Relaxed structures from a DFT study of Cu on Hf's site in HfZrO4 (Cmmm)

They can include metastable forms and reference structures, such as a clean host or a free molecule. Learned potentials proposed many of the starting structures, and made any amorphous part.

A periodic cell (CuHf11O48Zr12, charge -3), relaxed in r2SCAN with forces of up to 0.18 eV/Å left:
72
Lattice="6.855 -6.8707 0 -6.855 -6.8707 0 0 0 -9.7154" pbc="T T T"
Zr 0.001 -10.345 -8.096
O -3.447 -8.993 -8.094
O 3.449 -8.993 -8.094
O 0.001 -8.185 -8.094
Zr -3.505 -6.873 -8.134
Zr 3.505 -6.874 -8.129
O 0.001 -5.562 -8.094
O -3.446 -4.753 -8.094
O 3.448 -4.753 -8.094
Zr 0.001 -3.396 -8.096
O 0.001 -12.318 -7.928
O 0.002 -1.433 -7.913
O -1.362 -10.245 -6.46
O 1.364 -10.245 -6.46
O -4.76 -6.87 -6.456
O -2.083 -6.874 -6.482
Hf 0 -6.871 -6.489
O 2.083 -6.873 -6.481
O 4.763 -6.871 -6.456
O -1.363 -3.505 -6.458
O 1.365 -3.506 -6.458
Hf -3.426 -3.439 -6.476
Hf 3.427 -3.438 -6.476
Hf 0.001 -0.002 -6.522
O 0.001 -12.396 -4.857
Zr 0.001 -10.327 -4.857
O -3.455 -8.987 -4.858
O 3.457 -8.987 -4.858
O 0.001 -8.191 -4.858
Zr -3.392 -6.873 -4.857
Zr 3.393 -6.873 -4.858
O 0 -5.556 -4.858
O -3.455 -4.759 -4.858
O 3.457 -4.759 -4.859
Zr 0.001 -3.417 -4.858
O 0.001 -1.348 -4.858
O -1.362 -10.245 -3.256
O 1.364 -10.245 -3.256
O -4.761 -6.871 -3.26
O 4.762 -6.87 -3.261
O -1.363 -3.506 -3.258
O 1.364 -3.506 -3.258
O -2.082 -6.874 -3.234
Hf 0.001 -6.874 -3.227
O 2.083 -6.873 -3.235
Hf -3.425 -3.438 -3.241
Hf 3.427 -3.439 -3.24
Hf 0 -0.003 -3.193
O 0.001 -12.318 -1.786
O 0 -1.436 -1.805
Zr 0.001 -10.346 -1.62
O -3.448 -8.993 -1.623
O 3.45 -8.993 -1.623
O 0.001 -8.185 -1.622
Zr -3.503 -6.873 -1.584
Zr 3.506 -6.874 -1.585
O 0.001 -5.563 -1.623
O -3.445 -4.753 -1.622
O 3.447 -4.753 -1.621
Zr 0.001 -3.399 -1.62
Cu 0 -13.667 -0.004
O -1.356 -10.282 0
O 1.358 -10.282 0
O -4.757 -6.866 0
O -2.082 -6.873 0
Hf 0.001 -6.872 0
O 2.085 -6.873 -0.001
O 4.758 -6.866 -0.001
O -1.355 -3.463 0
O 1.357 -3.463 0
Hf -3.426 -3.438 0
Hf 3.427 -3.438 -0.001

A periodic cell (CuHf11O48Zr12, charge -1, atomic moments summing to 1.9 μB), relaxed in r2SCAN with forces of up to 0.11 eV/Å left:
72
Lattice="6.855 -6.8707 0 -6.855 -6.8707 0 0 0 -9.7154" pbc="T T T"
O 0 -12.417 -8.097
Zr 0.001 -10.347 -8.107
O -3.432 -8.988 -8.094
O 3.434 -8.988 -8.095
O 0 -8.198 -8.1
Zr -3.487 -6.871 -8.112
Zr 3.491 -6.872 -8.112
O 0.001 -5.546 -8.1
O -3.432 -4.755 -8.093
O 3.434 -4.755 -8.094
Zr 0.001 -3.396 -8.107
O 0 -1.324 -8.105
O -1.347 -10.311 -6.477
O 1.348 -10.31 -6.477
O -4.773 -6.875 -6.461
O -2.086 -6.872 -6.492
Hf 0.001 -6.871 -6.489
O 2.088 -6.872 -6.492
O 4.775 -6.875 -6.46
Hf -3.428 -3.435 -6.479
O -1.347 -3.429 -6.478
O 1.349 -3.43 -6.478
Hf 3.429 -3.436 -6.479
Hf 0.001 -0.002 -6.516
O 0.001 -12.417 -4.86
Zr 0.001 -10.324 -4.857
O -3.42 -8.986 -4.857
O 3.422 -8.986 -4.857
O 0.001 -8.195 -4.858
Zr -3.398 -6.872 -4.857
Zr 3.4 -6.872 -4.858
O 0.001 -5.549 -4.858
O -3.42 -4.758 -4.86
O 3.422 -4.758 -4.859
Zr 0.001 -3.42 -4.859
O 0.001 -1.327 -4.856
O -4.774 -6.869 -3.256
O 4.775 -6.869 -3.255
O -1.347 -10.314 -3.238
O 1.349 -10.315 -3.238
O -2.086 -6.872 -3.224
Hf 0.001 -6.873 -3.227
O 2.088 -6.872 -3.224
Hf -3.426 -3.438 -3.237
O -1.347 -3.435 -3.239
O 1.349 -3.433 -3.239
Hf 3.428 -3.438 -3.237
Hf 0 0 -3.199
O 0.002 -12.42 -1.611
Zr 0.001 -10.349 -1.609
O -3.433 -8.988 -1.623
O 3.434 -8.989 -1.623
O 0.001 -8.198 -1.616
Zr -3.489 -6.872 -1.604
Zr 3.489 -6.873 -1.604
O 0.001 -5.547 -1.617
O -3.433 -4.756 -1.621
O 3.433 -4.756 -1.622
Zr 0.001 -3.397 -1.609
O 0.002 -1.328 -1.619
O -1.35 -10.294 -0.001
O 1.352 -10.294 0
O -4.814 -6.872 0.001
O -2.105 -6.872 -0.001
Hf 0.001 -6.872 -0.001
O 2.107 -6.872 0
O 4.816 -6.872 -0.001
Hf -3.427 -3.436 -0.001
O -1.35 -3.45 -0.001
O 1.351 -3.45 0
Hf 3.428 -3.437 -0.001
Cu 0.001 -0.002 0

A periodic cell (CuHf11O48Zr12, charge +1), relaxed in r2SCAN with forces of up to 0.23 eV/Å left:
72
Lattice="6.855 -6.8707 0 -6.855 -6.8707 0 0 0 -9.7154" pbc="T T T"
O -4.864 -6.885 -9.706
O 2.126 -6.881 -9.712
O -0.006 -12.483 -8.191
O -0.014 -1.283 -8.179
Zr 0.012 -10.319 -8.118
O -3.423 -8.993 -8.093
O 3.434 -8.99 -8.096
O 0.004 -8.207 -8.099
Zr -3.461 -6.88 -8.084
Zr 3.485 -6.88 -8.089
O 0.004 -5.555 -8.099
O -3.425 -4.768 -8.094
O 3.433 -4.77 -8.097
Zr 0.012 -3.44 -8.118
O -1.333 -10.37 -6.491
O 1.345 -10.355 -6.487
O -4.779 -6.879 -6.464
O -2.08 -6.88 -6.494
Hf 0.008 -6.88 -6.478
O 2.094 -6.88 -6.498
O 4.79 -6.877 -6.457
Hf -3.422 -3.442 -6.482
O -1.334 -3.394 -6.49
O 1.346 -3.408 -6.488
Hf 3.432 -3.448 -6.48
Hf 0.006 -0.01 -6.493
O 0.006 -12.438 -4.857
Zr 0.004 -10.335 -4.857
O -3.392 -8.993 -4.861
O 3.402 -8.994 -4.855
O 0.005 -8.207 -4.858
Zr -3.402 -6.88 -4.857
Zr 3.412 -6.88 -4.858
O 0.005 -5.554 -4.858
O -3.393 -4.767 -4.86
O 3.402 -4.768 -4.854
Zr 0.006 -3.426 -4.859
O 0.005 -1.321 -4.858
O -4.78 -6.879 -3.258
O 4.79 -6.878 -3.251
O -1.335 -10.356 -3.227
O 1.344 -10.367 -3.225
O -2.083 -6.88 -3.218
Hf 0.003 -6.88 -3.238
O 2.091 -6.88 -3.22
Hf -3.422 -3.448 -3.234
O -1.334 -3.406 -3.228
O 1.343 -3.394 -3.225
Hf 3.432 -3.442 -3.235
Hf 0.003 -0.01 -3.223
Zr -0.001 -10.319 -1.597
O -3.423 -8.99 -1.619
O 3.434 -8.993 -1.622
O 0.005 -8.206 -1.616
Zr -3.473 -6.88 -1.629
Zr 3.472 -6.88 -1.627
O 0.005 -5.555 -1.615
O -3.425 -4.77 -1.618
O 3.432 -4.767 -1.621
Zr -0.002 -3.44 -1.596
O 0.028 -12.482 -1.526
O 0.024 -1.28 -1.533
O -1.342 -10.305 0
O 1.353 -10.302 0
Cu -6.844 -6.879 0
O -2.117 -6.881 -0.003
Hf 0.004 -6.879 0.001
O 4.872 -6.879 -0.009
O -1.342 -3.457 0
O 1.352 -3.455 0.001
Hf -3.422 -3.443 0.001
Hf 3.433 -3.444 0

A periodic cell (CuHf11O48Zr12, charge +1, atomic moments summing to 1.8 μB), relaxed in r2SCAN with forces of up to 0.13 eV/Å left:
72
Lattice="6.855 -6.8707 0 -6.855 -6.8707 0 0 0 -9.7154" pbc="T T T"
O -4.783 -6.881 -9.708
O 2.098 -6.881 -9.712
O -0.004 -12.479 -8.191
O -0.005 -1.288 -8.183
Zr 0.009 -10.331 -8.114
O -3.415 -8.996 -8.092
O 3.427 -8.994 -8.093
O 0.004 -8.214 -8.097
Zr -3.457 -6.88 -8.104
Zr 3.478 -6.88 -8.107
O 0.004 -5.549 -8.097
O -3.415 -4.765 -8.093
O 3.426 -4.766 -8.094
Zr 0.008 -3.429 -8.112
O -1.336 -10.364 -6.488
O 1.347 -10.356 -6.488
O -4.776 -6.88 -6.468
O -2.075 -6.88 -6.484
Hf 0.007 -6.88 -6.475
O 2.086 -6.881 -6.485
O 4.788 -6.879 -6.466
Hf -3.423 -3.443 -6.478
O -1.337 -3.4 -6.486
O 1.347 -3.407 -6.486
Hf 3.432 -3.447 -6.478
Hf 0.007 -0.011 -6.506
O 0.006 -12.438 -4.857
Zr 0.005 -10.338 -4.857
O -3.4 -8.993 -4.86
O 3.411 -8.993 -4.856
O 0.004 -8.213 -4.858
Zr -3.398 -6.88 -4.856
Zr 3.408 -6.88 -4.858
O 0.005 -5.548 -4.857
O -3.4 -4.767 -4.859
O 3.41 -4.768 -4.855
Zr 0.005 -3.423 -4.858
O 0.005 -1.322 -4.858
O -1.337 -10.355 -3.228
O 1.348 -10.361 -3.229
O -4.778 -6.881 -3.25
O -2.077 -6.88 -3.229
Hf 0.003 -6.881 -3.24
O 2.084 -6.881 -3.232
O 4.787 -6.88 -3.246
Hf -3.421 -3.446 -3.237
O -1.336 -3.404 -3.228
O 1.347 -3.398 -3.228
Hf 3.434 -3.443 -3.237
Hf 0.003 -0.008 -3.208
Zr 0.002 -10.33 -1.603
O -3.417 -8.994 -1.621
O 3.426 -8.995 -1.623
O 0.006 -8.212 -1.618
Zr -3.468 -6.88 -1.609
Zr 3.467 -6.88 -1.61
O 0.006 -5.548 -1.619
O -3.416 -4.766 -1.621
O 3.424 -4.764 -1.623
Zr 0.002 -3.429 -1.601
O 0.018 -12.473 -1.531
O 0.017 -1.283 -1.525
O -1.343 -10.306 0
O 1.354 -10.305 -0.001
O -2.088 -6.88 -0.003
Hf 0.005 -6.88 0
O 4.793 -6.881 -0.007
O -1.344 -3.455 0.001
O 1.354 -3.454 0
Hf -3.422 -3.444 0
Hf 3.433 -3.445 0
Cu 0.007 -0.01 0

A periodic cell (CuHf11O48Zr12, charge +3), relaxed in r2SCAN with forces of up to 0.66 eV/Å left:
72
Lattice="6.855 -6.8707 0 -6.855 -6.8707 0 0 0 -9.7154" pbc="T T T"
O -1.356 -10.346 -9.683
O -2.132 -6.856 -9.704
O -5.35 -6.297 -9.135
O 0.435 -12.587 -8.411
Zr 0.01 -10.122 -8.127
O -3.469 -8.956 -8.126
O 3.406 -8.989 -8.094
O -0.011 -8.145 -8.106
Zr 3.444 -6.88 -8.102
O -0.017 -5.549 -8.092
O -3.433 -4.782 -8.107
O 3.406 -4.766 -8.106
Zr -0.014 -3.425 -8.118
O -0.156 -1.325 -8.126
Zr -3.293 -6.881 -7.992
O -1.348 -10.385 -6.54
O 1.322 -10.384 -6.523
Hf 3.406 -10.307 -6.481
O -4.775 -6.896 -6.487
O 2.116 -6.87 -6.488
Hf 0.063 -6.835 -6.453
O 4.831 -6.805 -6.506
Hf 3.402 -3.452 -6.488
O -1.361 -3.418 -6.47
O 1.325 -3.411 -6.486
O -2.063 -6.864 -6.442
Hf 0.021 -0.174 -6.4
O 0.034 -12.481 -4.87
Zr -0.04 -10.369 -4.883
O -3.427 -8.978 -4.879
O 3.401 -8.983 -4.87
O 0.04 -8.231 -4.896
Zr -3.505 -6.876 -4.873
Zr 3.486 -6.859 -4.872
O -3.44 -4.769 -4.861
O 3.397 -4.749 -4.852
O 0.043 -5.571 -4.841
Zr -0.008 -3.491 -4.844
O 0.028 -1.356 -4.826
O -1.363 -10.306 -3.254
Hf 0.091 -6.953 -3.265
O -2.027 -6.884 -3.321
O 2.124 -6.896 -3.262
O 4.813 -6.891 -3.25
O 1.312 -10.367 -3.234
Hf -3.446 -10.283 -3.244
Hf 3.405 -10.304 -3.245
Hf -6.825 -6.862 -3.179
O -4.731 -6.879 -3.185
O -1.365 -3.429 -3.239
O 1.323 -3.381 -3.212
Zr -3.192 -6.859 -1.762
Zr 3.455 -6.866 -1.652
O -0.021 -5.566 -1.662
O -0.035 -12.449 -1.595
Zr -0.043 -10.327 -1.605
O 3.419 -8.989 -1.634
O -3.449 -8.936 -1.587
O -0.05 -8.193 -1.608
O -3.457 -4.793 -1.614
O 3.422 -4.748 -1.641
Zr -0.045 -3.453 -1.609
O 0.039 -1.29 -1.515
Cu 6.657 -6.955 -0.069
O 1.328 -10.252 -0.014
Hf 3.407 -10.3 -0.014
O 2.101 -6.86 -0.017
O 4.799 -6.886 -0.025
Hf 0.034 -6.8 -0.024
O -1.372 -3.474 -0.011
O 1.323 -3.465 -0.006
Hf 3.402 -3.454 -0.007

A periodic cell (CuHf11O48Zr12, charge -2, atomic moments summing to 1 μB), relaxed in r2SCAN with forces of up to 0.13 eV/Å left:
72
Lattice="6.855 -6.8707 0 -6.855 -6.8707 0 0 0 -9.7154" pbc="T T T"
O -1.347 -10.294 -9.713
O 1.36 -10.292 -9.712
Cu -6.844 -6.876 -9.712
Zr 0.006 -10.325 -8.089
O -3.433 -8.988 -8.103
O 3.446 -8.987 -8.103
O 0.006 -8.171 -8.094
Zr -3.49 -6.869 -8.12
Zr 3.509 -6.869 -8.121
O 0.006 -5.532 -8.104
O -3.439 -4.751 -8.088
O 3.452 -4.752 -8.088
Zr 0.006 -3.365 -8.116
O 0.007 -1.307 -8.122
O 0.006 -12.292 -7.88
Hf -3.416 -10.294 -6.478
Hf 3.429 -10.293 -6.477
O -1.355 -10.233 -6.452
O 1.368 -10.232 -6.452
Hf -6.848 -6.87 -6.519
O -4.759 -6.9 -6.459
O -2.08 -6.87 -6.492
Hf 0.008 -6.856 -6.492
O 2.093 -6.87 -6.492
O 4.773 -6.899 -6.459
O -1.344 -3.431 -6.487
O 1.357 -3.432 -6.486
O 0.007 -12.408 -4.866
Zr 0.006 -10.327 -4.854
O 0.005 -8.193 -4.858
Zr -3.387 -6.875 -4.858
Zr 3.399 -6.875 -4.859
O 0.006 -5.556 -4.86
O -3.434 -4.761 -4.875
O 3.447 -4.762 -4.874
Zr 0.006 -3.423 -4.863
O 0.006 -1.341 -4.852
O -3.434 -8.988 -4.843
O 3.447 -8.988 -4.843
O -4.759 -6.85 -3.26
O 4.773 -6.849 -3.258
O -1.356 -3.518 -3.265
O 1.368 -3.518 -3.267
O -1.344 -10.317 -3.231
O 1.357 -10.316 -3.232
O -2.081 -6.879 -3.225
Hf 0.006 -6.893 -3.225
O 2.093 -6.88 -3.227
Hf -3.416 -3.456 -3.24
Hf 3.43 -3.457 -3.24
Hf 0.006 -0.006 -3.199
O 0.009 -1.458 -1.84
O 0.008 -12.44 -1.598
Zr 0.008 -10.386 -1.602
O -3.441 -8.997 -1.63
O 3.452 -8.997 -1.63
O 0.006 -8.216 -1.614
Zr -3.494 -6.88 -1.597
Zr 3.507 -6.88 -1.597
O 0.007 -5.579 -1.623
O -3.435 -4.762 -1.615
O 3.446 -4.763 -1.614
Zr 0.007 -3.424 -1.629
Hf -3.421 -10.31 -0.002
O -4.793 -6.874 0.001
O -2.094 -6.874 -0.002
Hf 0.008 -6.875 -0.001
O 2.109 -6.874 -0.001
O 4.804 -6.876 -0.002
O -1.347 -3.455 -0.007
O 1.36 -3.455 -0.006
Hf -3.421 -3.439 -0.002

A periodic cell (CuHf11O48Zr12, atomic moments summing to 1 μB), relaxed in r2SCAN with forces of up to 0.13 eV/Å left:
72
Lattice="6.855 -6.8707 0 -6.855 -6.8707 0 0 0 -9.7154" pbc="T T T"
O -4.792 -6.872 -9.704
O 2.096 -6.872 -9.711
O -0.02 -12.459 -8.17
O -0.019 -1.287 -8.166
Zr 0.009 -10.33 -8.114
O -3.42 -8.99 -8.091
O 3.424 -8.987 -8.094
O 0 -8.204 -8.098
Zr -3.465 -6.872 -8.108
Zr 3.486 -6.872 -8.112
O 0 -5.54 -8.098
O -3.42 -4.754 -8.092
O 3.423 -4.758 -8.095
Zr 0.009 -3.414 -8.113
O -1.339 -10.353 -6.486
O 1.344 -10.336 -6.484
O -4.778 -6.871 -6.469
O -2.079 -6.872 -6.484
Hf 0.005 -6.872 -6.48
O 2.086 -6.872 -6.49
O 4.781 -6.871 -6.461
Hf -3.426 -3.433 -6.481
O -1.34 -3.393 -6.486
O 1.345 -3.409 -6.483
Hf 3.429 -3.441 -6.481
Hf 0.003 -0.001 -6.511
O 0.001 -12.429 -4.857
Zr 0.001 -10.33 -4.858
O -3.407 -8.986 -4.862
O 3.409 -8.986 -4.855
O 0.001 -8.202 -4.858
Zr -3.4 -6.872 -4.858
Zr 3.401 -6.872 -4.858
O 0.001 -5.543 -4.858
O -3.407 -4.758 -4.861
O 3.409 -4.758 -4.854
Zr 0.001 -3.415 -4.858
O 0.001 -1.315 -4.859
O -4.779 -6.873 -3.254
O 1.341 -10.351 -3.23
Hf -3.427 -10.303 -3.235
O -1.343 -10.335 -3.233
O -2.084 -6.872 -3.226
Hf -0.003 -6.872 -3.236
O 2.08 -6.872 -3.232
O 4.779 -6.873 -3.247
Hf -3.427 -3.44 -3.235
O -1.343 -3.408 -3.232
O 1.341 -3.392 -3.23
Hf -0.001 -0.001 -3.205
Zr -0.008 -10.329 -1.603
O -3.422 -8.986 -1.621
O 3.421 -8.99 -1.625
O 0.002 -8.204 -1.618
Zr -3.485 -6.872 -1.604
Zr 3.467 -6.872 -1.608
O 0.002 -5.54 -1.619
O -3.422 -4.757 -1.622
O 3.422 -4.754 -1.625
Zr -0.008 -3.414 -1.602
O 0.021 -12.457 -1.549
O 0.021 -1.285 -1.546
O -1.348 -10.297 -0.001
O 1.349 -10.297 0
O -2.095 -6.872 -0.005
Hf 0.001 -6.872 -0.001
O 4.794 -6.872 -0.013
Hf -3.427 -3.436 -0.001
O -1.348 -3.446 0
O 1.349 -3.447 0
Hf 3.428 -3.437 -0.001
Cu 0.001 -0.001 -0.001

A periodic cell (CuHf11O48Zr12, charge +2, atomic moments summing to 1 μB), relaxed in r2SCAN with forces of up to 0.69 eV/Å left:
72
Lattice="6.855 -6.8707 0 -6.855 -6.8707 0 0 0 -9.7154" pbc="T T T"
O -1.356 -10.34 -9.684
O -2.143 -6.858 -9.704
O -5.349 -6.285 -9.137
O 0.437 -12.584 -8.405
Zr 0.008 -10.123 -8.132
O -3.468 -8.956 -8.125
O 3.412 -8.992 -8.093
O -0.013 -8.146 -8.107
Zr 3.439 -6.882 -8.107
O -0.024 -5.548 -8.094
O -3.421 -4.78 -8.109
O 3.404 -4.764 -8.103
Zr -0.022 -3.407 -8.109
O -0.097 -1.332 -8.104
Zr -3.304 -6.879 -7.993
O -1.345 -10.382 -6.544
O 1.328 -10.381 -6.53
Hf 3.421 -10.311 -6.477
O -4.775 -6.892 -6.484
O 2.111 -6.872 -6.487
Hf 0.058 -6.829 -6.456
O 4.824 -6.807 -6.512
O -1.358 -3.45 -6.46
Hf 3.405 -3.451 -6.486
O 1.326 -3.419 -6.48
O -2.07 -6.862 -6.443
Hf 0.014 -0.182 -6.404
O 0.032 -12.477 -4.868
Zr -0.022 -10.37 -4.882
O -3.424 -8.976 -4.88
O 3.409 -8.984 -4.874
O 0.032 -8.227 -4.903
Zr -3.514 -6.87 -4.869
Zr 3.484 -6.864 -4.873
O -3.45 -4.769 -4.856
O 3.403 -4.752 -4.856
O 0.042 -5.576 -4.836
Zr -0.015 -3.493 -4.84
O 0.023 -1.358 -4.826
O -1.361 -10.3 -3.261
Hf 0.092 -6.958 -3.257
O -2.03 -6.888 -3.319
O 2.123 -6.896 -3.257
O 4.806 -6.892 -3.255
O 1.314 -10.33 -3.245
Hf 3.398 -10.297 -3.245
Hf -6.83 -6.85 -3.164
O -4.732 -6.883 -3.183
O -1.367 -3.435 -3.235
O 1.329 -3.4 -3.221
Hf 3.407 -3.417 -3.249
Zr -3.199 -6.863 -1.763
O -0.027 -5.564 -1.663
O -0.062 -12.427 -1.618
Zr -0.029 -10.345 -1.615
O 3.423 -8.988 -1.629
O -3.452 -8.94 -1.587
O -0.052 -8.192 -1.601
Zr 3.468 -6.868 -1.645
O -3.46 -4.795 -1.612
O 3.43 -4.748 -1.642
Zr -0.023 -3.435 -1.612
O 0.014 -1.299 -1.533
Cu 6.647 -6.969 -0.069
O 1.336 -10.254 -0.011
Hf 3.418 -10.299 -0.015
O 2.094 -6.856 -0.021
O 4.791 -6.885 -0.011
Hf 0.028 -6.796 -0.029
O -1.365 -3.467 -0.013
O 1.327 -3.474 -0.003
Hf 3.404 -3.458 -0.006

A periodic cell (CuHf11O48Zr12, charge -2, atomic moments summing to 1 μB), relaxed in r2SCAN with forces of up to 0.25 eV/Å left:
72
Lattice="6.855 -6.8707 0 -6.855 -6.8707 0 0 0 -9.7154" pbc="T T T"
O -1.353 -10.296 -9.712
O 1.355 -10.296 -9.711
Zr 0.001 -10.338 -8.088
O -3.433 -8.988 -8.098
O 3.435 -8.988 -8.098
O 0.001 -8.173 -8.093
Zr -3.49 -6.87 -8.12
Zr 3.493 -6.87 -8.119
O 0 -5.527 -8.102
O -3.44 -4.75 -8.09
O 3.441 -4.75 -8.09
Zr 0 -3.357 -8.118
O 0.001 -1.29 -8.135
O 0 -12.313 -7.932
Hf 0.001 -13.725 -6.524
Hf -3.426 -10.298 -6.478
O -1.356 -10.255 -6.452
O 1.358 -10.255 -6.452
Hf 3.428 -10.298 -6.477
O -4.766 -6.88 -6.46
O -2.081 -6.868 -6.481
Hf 0.001 -6.86 -6.492
O 2.083 -6.867 -6.481
O 4.768 -6.88 -6.46
O -1.35 -3.429 -6.491
O 1.351 -3.429 -6.491
O 0.001 -12.407 -4.854
O -3.436 -8.987 -4.85
O 0.001 -8.195 -4.859
Zr -3.397 -6.872 -4.858
Zr 3.398 -6.872 -4.858
O 0.001 -5.549 -4.857
O -3.436 -4.757 -4.866
O 3.438 -4.757 -4.866
Zr 0.001 -3.42 -4.873
O 0.001 -1.337 -4.862
Zr 0.001 -10.324 -4.843
O 3.438 -8.987 -4.85
O -4.767 -6.865 -3.256
O 4.768 -6.865 -3.256
O -1.356 -3.488 -3.264
O 1.358 -3.488 -3.264
O -1.35 -10.314 -3.225
O 1.352 -10.315 -3.225
O -2.081 -6.877 -3.234
Hf 0.001 -6.884 -3.224
O 2.083 -6.876 -3.235
Hf -3.426 -3.447 -3.238
Hf 3.428 -3.447 -3.238
Hf 0 -0.019 -3.192
O 0.001 -1.43 -1.783
O 0.001 -12.454 -1.581
Zr 0.001 -10.386 -1.599
O -3.44 -8.994 -1.626
O 3.441 -8.994 -1.626
O 0.001 -8.218 -1.614
Zr -3.491 -6.874 -1.597
Zr 3.492 -6.874 -1.597
O 0.001 -5.571 -1.623
O -3.434 -4.757 -1.618
O 3.435 -4.757 -1.618
Zr 0.001 -3.406 -1.629
O -4.752 -6.872 0
O -2.091 -6.872 0
Hf 0.001 -6.872 0
O 2.092 -6.872 0
O 4.753 -6.872 -0.001
Hf -3.427 -3.437 0
O -1.353 -3.448 -0.005
O 1.355 -3.448 -0.005
Hf 3.428 -3.437 -0.001
Cu 0 -0.001 0

A periodic cell (CuHf11O48Zr12, charge -3), relaxed in r2SCAN with forces of up to 0.26 eV/Å left:
72
Lattice="6.855 -6.8707 0 -6.855 -6.8707 0 0 0 -9.7154" pbc="T T T"
Cu -0.029 -13.421 -9.712
O -1.369 -10.278 -9.711
O 1.345 -10.277 -9.712
Hf 3.419 -10.307 -9.713
O -2.097 -6.873 -9.71
Hf -0.014 -6.872 -9.714
O 4.73 -6.842 -9.709
O -1.366 -3.466 -9.711
Hf 3.416 -3.437 -9.713
Zr -0.011 -10.344 -8.088
O -3.467 -8.991 -8.09
O 3.439 -8.993 -8.09
O -0.012 -8.19 -8.093
Zr -3.526 -6.872 -8.133
Zr 3.49 -6.872 -8.131
O -0.01 -5.566 -8.092
O -3.46 -4.749 -8.091
O 3.429 -4.748 -8.091
Zr -0.013 -3.392 -8.088
O -0.01 -12.322 -7.928
O -0.011 -1.452 -7.874
Hf 3.418 -10.308 -6.471
O -1.376 -10.243 -6.459
O 1.351 -10.243 -6.457
O -4.775 -6.865 -6.452
O -2.099 -6.873 -6.481
Hf -0.017 -6.871 -6.482
O 2.066 -6.874 -6.478
O 4.745 -6.864 -6.454
Hf 6.837 -6.879 -6.521
O -1.378 -3.522 -6.451
Hf 3.411 -3.438 -6.471
O 1.352 -3.519 -6.45
O -0.014 -12.397 -4.856
Zr -0.013 -10.335 -4.858
O -3.472 -8.985 -4.854
O 3.449 -8.985 -4.853
O -0.014 -8.192 -4.853
Zr -3.408 -6.871 -4.855
Zr 3.381 -6.871 -4.857
O -0.011 -5.561 -4.854
O -3.478 -4.759 -4.855
O 3.447 -4.758 -4.854
Zr -0.015 -3.416 -4.852
O -0.014 -1.348 -4.857
O -1.373 -10.245 -3.251
O 1.349 -10.244 -3.252
O -4.775 -6.869 -3.255
O 4.744 -6.856 -3.259
O -1.379 -3.529 -3.261
O 1.352 -3.517 -3.256
Hf 3.421 -10.31 -3.238
O -2.097 -6.872 -3.23
Hf -0.016 -6.872 -3.226
O 2.069 -6.873 -3.228
Hf 3.414 -3.438 -3.238
Hf -0.014 -0.014 -3.189
O -0.012 -12.32 -1.786
O -0.036 -1.456 -1.842
Zr -0.01 -10.342 -1.619
O -3.465 -8.992 -1.619
O 3.443 -8.992 -1.621
O -0.015 -8.19 -1.618
Zr -3.519 -6.872 -1.58
Zr 3.498 -6.874 -1.582
O -0.016 -5.56 -1.618
O -3.462 -4.75 -1.619
O 3.433 -4.75 -1.618
Zr -0.013 -3.395 -1.615
O 2.067 -6.874 0.001
O -4.764 -6.846 0
O 1.341 -3.46 0
